Simulation summary

| crystal | space group | observed | functional | remark | E_f [eV atom⁻¹] |
|---|---|---|---|---|---|
| GeSi3 | R3m | - | BLYP | doubtful: it includes the strain energy of another functional's geometry | 0.04 |
| A15 Nb₃Si | No. 223 | - | PET-OMat-S (machine-learned potential) | - | -0.35 |
| Zr3Ti4PdSi8 | Pm | - | PBE | - | -0.71 |
| δ-Ni₃Ta | - | - | PBEsol | - | -0.38 |
| Cd3Hg3S2Se4 | P3m1 | - | r2SCAN | - | -0.49 |
| CoNi₂Si₆ | No. 71 | - | PBE | doubtful: it includes the strain energy of another functional's geometry | -0.42 |
| InGaO3 | R3c | - | PBEsol | - | -1.78 |
| AlGaO₃ | No. 161 | - | LDA | - | -2.87 |
| PdSn₄ | No. 68 | formation enthalpy = -135 kJ/mol, or -0.2798 eV/atom | PBEsol | - | -0.29 |
| β-quartz-type beryllium fluoride | - | BeF2 (phase not stated): formation enthalpy = -3.548 eV/atom (298 K) | PBEsol | - | -3.26 |
| Al₄AsSb₃ | No. 215 | - | LAK | - | -0.30 |
| GaGeO₇ScSi | No. 1 | - | PBEsol | - | -2.50 |